Computed values

CdSe2Zn in Cm, monoclinic
functional: PBEsol
V/N: 25.1 Å3/atom

AgCsMgS2 in Cmme, orthorhombic, ε_biax = -3% in the (010) plane
functional: PET-OMAD-S+D3(BJ) (machine-learned potential)
V/N: 23.6 Å3/atom

IrPt2Zn in Cmmm, orthorhombic
functional: HSE12s
DOS near EF (about ±0.2 eV): 0.522 states/eV per atom
avg. Fermi velocity vF: 6.784 10⁵ m/s

IrSn2 in Fm-3m, cubic
functional: LDA
E_form: -0.21 eV/atom

EuFMnSb in Pmmn, orthorhombic, external pressure of 3 GPa
functional: PBEsol
magnetization M: 0.00 μ_B/atom

Ba2SrMg in P4/mmm
functional: PET-MAD-S 1.6 (machine-learned potential)
V/N: 51.7 Å3/atom

defect chalcopyrite manganese gallium selenide, ε_biax = -3.6% in the (001) plane
functional: B3LYP
remark: doubtful: the step to a band edge, which was taken from another method's bands, may not hold here
calculated bandgap energy: 2.42 eV
expt.: unstrained MnGa2Se4 (I-4): band gap = 2.5 eV (single crystal, 298 K, optical absorption edge)

SSe3Sr4 in Pmmm, orthorhombic
functional: MACE-MPA-0 (machine-learned potential)
V/N: 30.4 Å3/atom

Ni2Cu2Ge in P-3m1
functional: PBEsol
lowest q = 0 optical phonon frequency ν_opt (minus sign if imaginary): 97.85 cm^-1

PtTe2 in P-3m1, +0.5% uniaxial strain along [11-20]
functional: HSE12+SOC
DOS near EF (about ±0.2 eV): 0.293 states/eV per atom
avg. Fermi velocity vF: 4.968 10⁵ m/s
elastic strain energy: 0.296 meV/atom
tension-positive uniaxial stress: 0.547 GPa

Hg2Zn4S3Se3 in P3m1
functional: r2SCAN+D4
calculated Eg^dir: 0.903 eV

MgCdGe2As4 in I-4, at 1 GPa
functional: r2SCAN
remark: without LO-TO splitting
top zone-centre optical mode: 301 cm^-1